the RPA on formation and cohesion (on r2SCAN's orbitals) run on Hf₄ON (P2₁/c, #14) finished: RPA cohesive energy = 6.96 eV atom⁻¹, ΔEf^RPA = -1.53 eV atom⁻¹
r2SCAN+rVV10 run on zinc dicyanoaurate (ZnAu₂(CN)₄) (C2/c, #15) finished: enthalpy of formation = 0.25 eV atom⁻¹
r²SCAN run on sodium hexafluorostannate (Na₂SnF₆) (P4₂/mnm, #136) finished: mean atomic volume = 14.2 A^3/atom
r²SCAN run on HoTi₂Ga₄ (I4/mmm, #139), spin-paired calculation finished: shear modulus = 62.9 GPa, elastic modulus = 158 GPa
r²SCAN run on PtCu₃ (Pm3̄m, #221) finished: enthalpy of formation = -0.16 eV atom⁻¹ [observed: formation enthalpy -43.19 kJ/mol (powder, direct synthesis calorimetry)]
r2SCAN+U+rVV10 run on CrF5 (Pbcm) finished: bulk modulus K = 18 GPa
r2SCAN+DMFT at 600 K with a fixed double counting, paramagnetic run on La₁₂Co₆Tl (Im3̄, #204) finished: DMFT spectral gap in the paramagnetic state = 0.0 eV, DMFT mass enhancement = 1.15, linear specific-heat coefficient γ (DMFT, per f.u.) = 40.2 mJ/(mol K²), maximum DMFT instantaneous local moment √⟨m_z²⟩ = 1.40 Bohr magnetons, DMFT long-time local moment along one axis in the paramagnetic state, maximum over sites = 0.14 Bohr magnetons
r²SCAN run on CaNi₄O₆ (Cmcm, #63) finished: mean atomic volume = 9.7 A^3/atom
r²SCAN run on half-Heusler LiMgSb (110) finished: valence band maximum below the vacuum level = 5.34 eV
r²SCAN run on FeSi (P6/mmm) finished: volumetric mass density = 5.38 g/cc, cohesive energy of the solid = 4.81 eV atom⁻¹, DOS at EF = 0.496 per eV per atom [observed: FeSi (cubic, P213): density 6.1 g/cm³ (298 K)]
r²SCAN run on SnGeO₄ (P4̄2₁m, #113) finished: net magnetic moment μ = 0.00 Bohr magnetons per atom
evGW0 from r2SCAN run on Cs2AgAlF6 (Fm-3m) finished: evGW0 direct band gap = 8.12 eV